Simulation summary

Ba2LaTaO6 (space group R-3) | r2SCAN-L | mean atomic volume: 16.2 Å3/atom
hexagonal Ag₂B (space group #194) | DFT-PBEsol | mean atomic volume: 13.7 Å3/atom
tetragonal Mn₃Si₄ (space group #139) | PET-OMat-S (machine-learned potential) | mean atomic volume: 11.2 Å3/atom
trigonal VMo₃N₄ (space group #164) | DFT-HSE06 | mean atomic volume: 9.5 Å3/atom
tetragonal CuHg₂AlS₄ (space group #82) | DFT-r2SCAN | mean atomic volume: 21.8 Å3/atom
tetragonal TiRu₅Si₄ (space group #123) | HSEsol | mean atomic volume: 12.4 Å3/atom
monoclinic Mg₂BrI₃ (space group #6), -1.5% strain applied along the [010] axis | r2SCAN+rVV10 | mean atomic volume: 32.3 Å3/atom
Cu3Au-type Pt₃Mg | LAK | mean atomic volume: 15.7 Å3/atom; vs observed: Pt3Mg (P4/mmm): volume 14.00 Å³/atom (diffraction)